First-principles data

r2SCAN meta-GGA gives zirconium triselenide (space group P2₁/m, no. 11) a static k value of 12.

B3LYP gives Ba2V2Te2O11 (space group P21/m) a formation enthalpy of -2.3 eV atom⁻¹.

B3LYP predicts that O3-LiVO₂ has a cell parameter a of 2.945 Å and a unit-cell edge length c of 14.624 Å. Measurements on it find a = 2.84, c = 14.7 Å (α-NaFeO2 type).

vdW-DF3-opt2 predicts that MgAgAs-type ErPdSb has a polycrystalline shear modulus G of 46.8 GPa, an isotropic Young's modulus of 121 GPa, an isotropic transverse contraction ratio of 0.295, an elastic stiffness coefficient c11 of 154 GPa, an elastic stiffness coefficient c12 of 70.8 GPa and an elastic stiffness coefficient c13 of 70.8 GPa. In experiments on it, the Young's modulus is 123 GPa (half-Heusler, polycrystal, PEM).

DFT-LDA gives chalcopyrite ZnSnP2 (space group I-42d) (remark: the highest polar mode's) a TO(Γ) frequency of 358 cm⁻¹.

r2SCAN+U predicts that uvarovite (Ca₃Cr₂Si₃O₁₂) has a cell parameter a of 12.008 Å. As measured, it has a = 11.996 Å.

BLYP predicts that cubic spinel zinc gallate (remark: the highest polar mode's) has a TO(Γ) frequency of 496 cm⁻¹.

DFT (PBE) predicts that Ca3ZrSi2O9 (space group P21/c) has a calculated bandgap of 4.6 eV.

optB88-vdW predicts that Bi₃O₄Cl (space group C2/c, no. 15) has an average volume per atom of 19 Å^3/atom. In experiments on it, the volume is 18.66 Å³/atom (293 K, diffraction).

revPBE+D3 gives xenotime YPO4 (space group I41/amd) (remark: the highest of several in any direction) a long-wavelength LO phonon frequency ω_LO of 1152 cm⁻¹.

revPBE+D3 gives barium hydride (space group Pnma, no. 62) a cell parameter a of 6.709 Å, a b lattice parameter of 4.128 Å and a unit-cell edge length c of 7.768 Å. Experiment gives it a = 6.792, b = 4.168, c = 7.858 Å (diffraction, on the paper's own axes).

r2SCAN+U predicts that perovskite KCoF3 (space group Pm-3m) has an elastic stiffness coefficient c33 of 150 GPa, an elastic stiffness coefficient c44 of 33.3 GPa and an elastic stiffness coefficient c66 of 33.3 GPa.